DFT results

formula & symmetry & case & measured & theory & result \\
\hline
Al1 O3 Sc1 & R3m & under uniaxial strain of +1% in the [11$\bar{2}$0] direction & unstrained Al1 O3 Sc1 (Pnma): volume 9.30 Å³/atom (diffraction) & rigid-ion Morse (force field) & volume per atom 10 Å^3/atom \\
SnGeP2 & I-42d & - & - & PBEsol & volume per atom 22 Å^3/atom \\
As2 Ga3 P1 & P6$_{3}$mc & (10$\bar{1}$0) plane strained biaxially by +1.6% & - & PBEsol & length of lattice vector c 19.79 Å; mass density 4.844 g/cm^3; nearest-neighbor distance averaged over all atoms 2.415 Å; shortest P–neighbor distance in the first coordination shell 2.394 Å; distance from P to its farthest first-shell neighbor 2.415 Å; out-of-plane strain normal to (10$\bar{1}$0) -0.895 % \\
MgHgSe2 & P3m1 & -1.5% uniaxial strain along [1-100] & - & GW (G₀W₀@PBE) & calculated bandgap energy 0.8 eV \\